DFT results

B1 Mn8 Pd4 (Fd-3m) by PBE => average volume per atom 15.7 Å^3/atom
CdZn2S2Se (Imm2) by PBEsol (remark: without LO-TO splitting) => maximum zone-center phonon frequency (no LO-TO splitting) 314 1/cm
Ag1 Cr1 O4 Sr2 (P4/mmm) by PBEsol (remark: not the ground state) => E_form -1.85 eV per atom
RuIrNi (I4mm) by LDA (remark: doubtful: it includes the strain energy of another functional's geometry) => E_form 0.07 eV per atom
β-LiAlH4 by r²SCAN => average volume per atom 8.8 Å^3/atom; vs experiment: LiAlH4 (P21/c): volume = 11.47 Å³/atom (diffraction)
FeCoS2 (R-3m) by LDA => net spin moment 0.76 Bohr magnetons per atom
cubic ZnS, -2.4% uniaxial strain along [110], other dimensions held by PBE => lowest zone-centre optic mode frequency (negative when imaginary) 270.0 1/cm, average high-frequency dielectric constant 5.990, direction-averaged n(0) 2.447; vs experiment: unstrained ZnS (zincblende, F-43m): electronic permittivity = 5, refractive index = 2.4 (300 K)
Br4 Cs1 Cu1 Rb1 (I-4m2) by PBEsol => largest local magnetic moment (spin contribution) 0.411 μ_B